Computed values

Formula & Symmetry & System & Method & Remark & Result & experimental value \\
\hline
In$_{5}$Al$_{2}$Sb$_{7}$ & Cm & Ga substituting for In (site 1 of 5), 1 in every 15 substituted & RS-DDH & - & computed max. energy gap near E$_{F}$ 0.459 eV; computed energy of the lowest unoccupied state relative to the highest occupied state 0.459 eV & - \\
Li$_{2}$LaYTe$_{4}$ & P2/m & - & mBJ & - & computed max. energy gap near E$_{F}$ 1.573 eV; computed energy of the lowest unoccupied state relative to the highest occupied state 1.573 eV & - \\
Rb2Mn3Se4 & Ibam & neutral Mn vacancy (site 1 of 2), 36-atom cell & HSE12s & not the ground state & computed max. energy gap near E$_{F}$ 2.393 eV; computed energy of the lowest unoccupied state relative to the highest occupied state 0.063 eV; total spin moment per cell 53 μB; max. atomic spin moment m$_{s}$ 4.619 μB & - \\
Y3CuSiS7 & P63 & Br substituting for S (site 2 of 3), 1 in 14 & HSE06 & - & computed max. energy gap near E$_{F}$ 2.655 eV; computed energy of the lowest unoccupied state relative to the highest occupied state 0.000 eV & - \\
CdHg$_{2}$ZnTe$_{4}$ & P$\bar{4}$2m & neutral Zn on the Hg site, 32-atom supercell & r²SCAN50 & - & computed max. energy gap near E$_{F}$ 3.258 eV; computed energy of the lowest unoccupied state relative to the highest occupied state 3.258 eV & - \\
Ga$_{5}$AlNP$_{5}$ & Pm & neutral vacant P site (site 5 of 5), 24-atom supercell & HSE06 & - & computed max. energy gap near E$_{F}$ 0.717 eV; computed energy of the lowest unoccupied state relative to the highest occupied state 0.000 eV & - \\
KNa2VO4 & I-42m & - & CAM-B3LYP & - & computed max. energy gap near E$_{F}$ 8.902 eV; computed energy of the lowest unoccupied state relative to the highest occupied state 8.902 eV & - \\
AlSb (aluminium antimonide) & - & - & DD-RSH-CAM & - & computed max. energy gap near E$_{F}$ 1.787 eV; computed energy of the lowest unoccupied state relative to the highest occupied state 1.787 eV & band gap = 1.63 eV (zincblende) \\
ilmenite-type lithium metaniobate & - & Sc substituting for Nb, 1 in every 8 substituted & PBEsol & - & computed max. energy gap near E$_{F}$ 3.825 eV; computed energy of the lowest unoccupied state relative to the highest occupied state 0.000 eV & undoped LiNbO3 (R3c): band gap = 4.0 eV (approximate) \\
Cd$_{2}$In$_{3}$AlO$_{8}$ & R$\bar{3}$m & Ge substituting for In, 1 in every 6 substituted & LDA & - & computed max. energy gap near E$_{F}$ 0.970 eV; computed energy of the lowest unoccupied state relative to the highest occupied state 0.000 eV & - \\
CsRbNa$_{2}$Se$_{2}$ & P4mm & neutral vacant Rb site, 24-atom supercell & r²SCAN0 & - & computed max. energy gap near E$_{F}$ 3.056 eV; computed energy of the lowest unoccupied state relative to the highest occupied state 0.614 eV; total spin moment per cell 1 μB; max. atomic spin moment m$_{s}$ 0.462 μB & - \\
Cu2CdSiSe4 & Pmn21 & Tl substituting for Cd, 1 in 4 & HSE06 & - & computed max. energy gap near E$_{F}$ 1.090 eV; computed energy of the lowest unoccupied state relative to the highest occupied state 0.000 eV & - \\
Cd$_{4}$SSe$_{3}$ & P3m1 & neutral vacant S site (site 2 of 2), 48-atom supercell & HSE06 & - & computed max. energy gap near E$_{F}$ 1.559 eV; computed energy of the lowest unoccupied state relative to the highest occupied state 1.559 eV & - \\
MgCdS2 & P3m1 & - & r²SCAN+D4 & - & computed max. energy gap near E$_{F}$ 2.329 eV; computed energy of the lowest unoccupied state relative to the highest occupied state 2.329 eV & - \\
RbTbZnTe$_{3}$ & Cmcm & - & B1WC & not the ground state & computed max. energy gap near E$_{F}$ 1.952 eV; computed energy of the lowest unoccupied state relative to the highest occupied state 1.952 eV; max. atomic spin moment m$_{s}$ 5.880 μB & - \\
InGa$_{3}$Se$_{4}$Te$_{2}$ & Cm & - & AK13 & - & computed max. energy gap near E$_{F}$ 1.615 eV; computed energy of the lowest unoccupied state relative to the highest occupied state 1.615 eV & - \\
CsGaSe$_{2}$ & C2/c & Sn substituting for Ga, 1 in every 8 substituted & HSE06 & - & computed max. energy gap near E$_{F}$ 1.752 eV; computed energy of the lowest unoccupied state relative to the highest occupied state 0.000 eV & - \\
CaSn$_{2}$S$_{4}$ & Ama2 & neutral Sn on the S site (4-fold site), 28-atom supercell & RS-DDH & - & computed max. energy gap near E$_{F}$ 1.405 eV; computed energy of the lowest unoccupied state relative to the highest occupied state 1.405 eV & - \\
thortveitite-type scandium digermanate & C2/m & Se substituting for O (site 2 of 3), 1 in every 21 substituted & HSE06 & - & computed max. energy gap near E$_{F}$ 4.718 eV; computed energy of the lowest unoccupied state relative to the highest occupied state 4.718 eV & - \\
CuI$_{2}$O$_{6}$ & P2$_{1}$/m & neutral vacant O site (site 3 of 4), 36-atom supercell & rVV10 & - & computed max. energy gap near E$_{F}$ 0.741 eV; computed energy of the lowest unoccupied state relative to the highest occupied state 0.069 eV & - \\
HfTi3O8 & Immm & neutral O vacancy (site 2 of 3), 36-atom cell & PBEsol & doubtful: the moment doesn't fit the electron count, so bands are partly filled on this k-mesh & computed max. energy gap near E$_{F}$ 2.370 eV; computed energy of the lowest unoccupied state relative to the highest occupied state 0.000 eV & - \\
4H-stannic sulfide & - & Zn substituting for Sn, 1 in every 8 substituted & HSE06 & - & computed max. energy gap near E$_{F}$ 0.963 eV; computed energy of the lowest unoccupied state relative to the highest occupied state 0.000 eV; total spin moment per cell 2 μB; max. atomic spin moment m$_{s}$ 0.216 μB & undoped SnS2 (4-layer polytype, P63mc): band gap = 2.22 eV (optical absorption) \\
MnIn$_{2}$GeO$_{6}$ & R3 & - & HSE06 & doubtful & computed max. energy gap near E$_{F}$ 1.802 eV & - \\
cubic RbNiF3 & Pm-3m & neutral F vacancy, 30-atom cell & HSE06 & - & computed max. energy gap near E$_{F}$ 1.957 eV; computed energy of the lowest unoccupied state relative to the highest occupied state 0.635 eV; total spin moment per cell 1 μB; max. atomic spin moment m$_{s}$ 1.789 μB & - \\
CdHgZn$_{2}$Se$_{4}$ & P$\bar{4}$2m & neutral Cd self-interstitial, 32-atom supercell & M06-SX & - & computed max. energy gap near E$_{F}$ 1.130 eV; computed energy of the lowest unoccupied state relative to the highest occupied state 1.130 eV & - \\
B$_{2}$C$_{8}$N$_{8}$Zn & - & Vac$_\text{C}^{0}$ (site 2 of 2) in a sheet, 19-atom cell & GAM & - & computed max. energy gap near E$_{F}$ 3.148 eV; computed energy of the lowest unoccupied state relative to the highest occupied state 3.148 eV & - \\
ZnC2O4 & P21/c & Ag substituting for Zn, 1 in 4 & r²SCAN+rVV10 & - & computed max. energy gap near E$_{F}$ 2.185 eV; computed energy of the lowest unoccupied state relative to the highest occupied state 0.475 eV & - \\
Y$_{3}$Sc$_{4}$N$_{7}$ & R$\bar{3}$m & neutral Y self-interstitial, 42-atom supercell & HSE06 & - & computed max. energy gap near E$_{F}$ 0.781 eV; computed energy of the lowest unoccupied state relative to the highest occupied state 0.000 eV & - \\
Sn$_{2}$SSe & R3m & - & HSE06 & - & computed max. energy gap near E$_{F}$ 0.527 eV; computed energy of the lowest unoccupied state relative to the highest occupied state 0.527 eV & - \\
SnSi$_{3}$Ge$_{4}$ & Fmm2 & Bi substituting for Sn, 1 in every 4 substituted & HSE06 & - & computed max. energy gap near E$_{F}$ 0.513 eV; computed energy of the lowest unoccupied state relative to the highest occupied state 0.000 eV & - \\
CuRhF$_{6}$ & P$\bar{3}$1c & O substituting for F, 2.78% O doping & r²SCAN+D3(BJ) & doubtful: the result may have an error that comes from the set-up or the analysis & computed max. energy gap near E$_{F}$ 0.248 eV & - \\
Mg$_{2}$ZnO$_{3}$ & P4$_{2}$/mmc & - & mTASK & - & computed max. energy gap near E$_{F}$ 4.478 eV; computed energy of the lowest unoccupied state relative to the highest occupied state 4.478 eV & - \\